First-principles data

Experimentally, VCo2Al (Fm-3m) has a saturation moment per atom of 0.412 μB (L2_1/B2, partial B2 disorder).
Task: estimate the SCAN+rVV10 result for L21 VCo2Al.
Answer: magnetization M 0.50 μ_B/atom

Task: estimate the r2SCAN meta-GGA result for hexagonal FeGeN2 (No. 194).
Answer: magnetization M 0.53 μ_B/atom

Task: estimate the TM result for cubic Gd3ScO (No. 221) (remark: not the ground state).
Answer: magnetization M 4.42 μ_B/atom

Q: What does DFT-LDA give for tetragonal ScTiInAl (No. 139) (on the lattice of ZrScInAl)?
A: The magnetization M is 0.16 μ_B/atom.

Q: What does SCAN+rVV10 give for rhombohedral CdIrF6 (No. 148)?
A: The magnetization M is 0.12 μ_B/atom.

Q: What does MS-B86bl give for Pd3FeZn2 (P4/mmm) (on the lattice of Pd3FeCu2)?
A: The magnetization M is 0.58 μ_B/atom.

As measured, unstrained FePt (P4/mmm) has a net moment of 1.7 μB/atom.
Task: estimate the GGA-PBEsol result for L10 iron platinum (No. 123) (on the lattice of RuPt).
Answer: magnetization M 1.62 μ_B/atom

Q: What does M06-SX give for Rb2MnI4 (I4/mmm)?
A: The magnetization M is 0.00 μ_B/atom.

Task: estimate the MS-PBEl result for tetragonal MgFeNi2C (No. 123) (-1% uniaxial strain along [100]).
Answer: magnetization M 0.36 μ_B/atom

Q: What does r2SCAN meta-GGA give for tetragonal cobalt(II) oxide (No. 131) (on the lattice of CrO)?
A: The magnetization M is 1.43 μ_B/atom.

Task: estimate the PBEsol+SOC result for CaFe2O3 (Immm).
Answer: magnetization M 1.33 μ_B/atom

Measurements on HfCo2Sn (Fm-3m) find a saturation moment per atom of 0.3925 μB.
Q: What does r2SCAN meta-GGA give for L21 HfCo2Sn?
A: The magnetization M is 0.50 μ_B/atom.

Task: estimate the MN15-L result for Heusler-type trimanganese silicide (-1.2% uniaxial strain along [001]).
Answer: magnetization M 2.16 μ_B/atom

Task: estimate the LDA (VWN) result for trigonal CoPdAg2In (No. 156) (+1.6% biaxial strain in the (0001) plane).
Answer: magnetization M 0.37 μ_B/atom

Q: What does r2SCAN+rVV10 give for Mn2Ge (P63/mmc) (-0.5% biaxial strain in the (0001) plane)?
A: The magnetization M is 2.10 μ_B/atom.

Task: estimate the r2SCAN meta-GGA result for orthorhombic TiPdIn (No. 63) (remark: doubtful: two programs disagree under PBEsol).
Answer: magnetization M 0.23 μ_B/atom

Task: estimate the optB88-vdW result for hexagonal NbCo5 (No. 189).
Answer: magnetization M 0.65 μ_B/atom

Task: estimate the GGA-PBEsol result for orthorhombic FeIn2 (No. 69) (remark: not the ground state).
Answer: magnetization M 0.00 μ_B/atom

As measured, FeSi (phase not stated) has a saturation moment per atom of 0.1 μB (5 K, disordered alloy, per Fe atom, magnetisation measurements).
Task: estimate the r2SCAN+SOC result for hexagonal iron monosilicide (No. 191).
Answer: magnetization M 0.68 μ_B/atom

Q: What does r2SCAN meta-GGA give for cubic MoRuNiAl (No. 216)?
A: The magnetization M is 0.34 μ_B/atom.

Task: estimate the M11 result for rhombohedral LiRuF6 (No. 148).
Answer: magnetization M 0.38 μ_B/atom

Task: estimate the r2SCAN meta-GGA result for monoclinic Ru2Ni3 (No. 12).
Answer: magnetization M 0.49 μ_B/atom

Task: estimate the r2SCAN meta-GGA result for tetragonal Co2NiAl (No. 123).
Answer: magnetization M 0.78 μ_B/atom

Q: What does r2SCAN meta-GGA give for stannite Ag2CoSnS4 (-0.8% biaxial strain in the (100) plane)?
A: The magnetization M is 0.00 μ_B/atom.